WZ indium(III) phosphide by MACE-MPA-0 (machine-learned potential) -> mean atomic volume 26.7 Å3/atom [measured: InP (F-43m): volume 25.27 Å³/atom (diffraction)]
Na<sub>2</sub>MnV<sub>3</sub>O<sub>8</sub> (R3, No. 146) by LAK (remark: not the ground state) -> highest spin moment of any atom 4.369 Bohr magnetons
Fe<sub>2</sub>Co<sub>3</sub>Mn<sub>3</sub> (R-3m, No. 166) by SevenNet-0 (machine-learned potential) -> formation energy 0.03 eV/atom
cerussite (PbCO3) (Pnma), +2% biaxial strain in the (001) plane by r2SCAN+rVV10 -> average electron effective mass 0.67 m0
h-boron nitride, +3.6% [1-100] uniaxial strain by rev-vdW-DF2 -> calculated band-gap energy 3.33 eV [measured: unstrained BN (hexagonal, P63/mmc): band gap 6.0 eV]
CuAu-ordered copper indium selenide, biaxially strained by +2% in the (001) plane by PET-OMat-S (machine-learned potential) -> lowest optical phonon frequency at Γ (imaginary shown as negative) 50.75 cm⁻¹
VTa<sub>3</sub>P<sub>4</sub> (Pmm2, No. 25) by PET-OMat-S (machine-learned potential) (remark: without LO-TO splitting) -> top zone-centre optical mode 415 cm⁻¹
MnFe<sub>2</sub>CoPd<sub>8</sub> (Pmm2, No. 25) by MACE-MPA-0 (machine-learned potential) -> mean atomic volume 14.6 Å3/atom
alpha-tungsten diphosphide, -2.4% [001] uniaxial strain by PET-MAD-S 1.6 (machine-learned potential) -> strain energy E<sub>s</sub> 8.244 meV atom⁻¹, axial stress under uniaxial loading (tensile positive) -7.090 GPa
GaInAlN<sub>3</sub> (Imm2, No. 44) by GGA-PBEsol -> mean atomic volume 10.2 Å3/atom
Rb4SeS4 (P-43m) by HSE06@PBE -> calculated band-gap energy 1.87 eV
4H-Ge (P63/mmc) by GGA-PBE -> lowest optical phonon frequency at Γ (imaginary shown as negative) 49.60 cm⁻¹
zinc-blende CdSe (F-43m) by GW (G₀W₀@PBEsol) -> calculated band-gap energy 1.21 eV [measured: band gap 1.7 eV (zincblende, 300 K)]
w-aluminium nitride by r²SCAN -> mean atomic volume 10.4 Å3/atom [measured: volume 10.43 Å³/atom (diffraction)]
W<sub>2</sub>Cu (Fm-3m, No. 225) by GGA-PBE -> formation energy 1.08 eV/atom
In<sub>2</sub>AlSb<sub>3</sub> (C222, No. 21) by LDA -> calculated band-gap energy 0.30 eV